DFT results

According to a learned potential, quasi-harmonic to first order, on a structure that the potential relaxed and DFT didn't, tetragonal Fe2VSb3O12 in I41md has an α_L (directional avg., 300 K, ML potential) of 4.0 ppm/°C, a mean linear thermal expansion coefficient from 300 to 1000 K predicted by a machine-learning potential of 5.4 ppm/°C, a MLIP-predicted mode-averaged Gruneisen parameter at T = 300 K of 0.93, a constant-volume temperature derivative of pressure at 300 K from a machine-learned force field of 2.54 MPa/K, an axial thermal expansivity along a at T = 300 K using a machine-learned force field of 4.1 ppm/°C and a linear thermal expansion coefficient along the b axis at 300 K from a machine-learned potential of 4.1 ppm/°C.

According to a learned potential, quasi-harmonic to first order, on a structure that the potential relaxed and DFT didn't, NaAlS2 in R-3m has an α_L (directional avg., 300 K, ML potential) of 15.0 ppm/°C, a MLIP-predicted mode-averaged Gruneisen parameter at T = 300 K of 1.43, a constant-volume temperature derivative of pressure at 300 K from a machine-learned force field of 2.96 MPa/K, an axial thermal expansivity along a at T = 300 K using a machine-learned force field of 11.9 ppm/°C, a linear thermal expansion coefficient along the b axis at 300 K from a machine-learned potential of 11.9 ppm/°C and a MLIP-predicted c-axis CTE at 300 K of 21.2 ppm/°C.

In the lab, MgTi2O5 (Cmcm) shows a linear thermal expansion coefficient of 10 10⁻⁶/K (polycrystal, 99.9% dense, 323 to 1273 K, thermomechanical analysis) and a linear thermal expansion coefficient of 8.22 10⁻⁶/K (298 to 773 K). According to PET-OMat, quasi-harmonic to first order, on a structure that the potential relaxed and DFT didn't, orthorhombic magnesium dititanate in Cmcm has an α_L (directional avg., 300 K, ML potential) of 9.0 ppm/°C, a mean linear thermal expansion coefficient from 300 to 1000 K predicted by a machine-learning potential of 10.7 ppm/°C, a MLIP-predicted mode-averaged Gruneisen parameter at T = 300 K of 1.56, a constant-volume temperature derivative of pressure at 300 K from a machine-learned force field of 4.14 MPa/K, an axial thermal expansivity along a at T = 300 K using a machine-learned force field of 2.2 ppm/°C and a linear thermal expansion coefficient along the b axis at 300 K from a machine-learned potential of 12.3 ppm/°C.